spinel CdIn$_2$O$_4$ | BLYP | enthalpy of formation: -1.46 eV/atom
La$_2$S$_3$ (space group Pnma, orthorhombic) | revPBE+D3 | enthalpy of formation: -2.34 eV/atom; vs experiment: formation enthalpy = -2.668 eV/atom (orthorhombic)
B2 RuAl (space group Pm-3m) | revPBE+D3 | bulk modulus B: 228 GPa; vs experiment: bulk modulus = 208 GPa
Ti$_4$Ni$_2$O (space group Fd$\bar{3}$m, cubic) | rev-vdW-DF2 | atomic volume: 12.7 A^3/atom; vs experiment: volume = 12.98 Å³/atom (diffraction)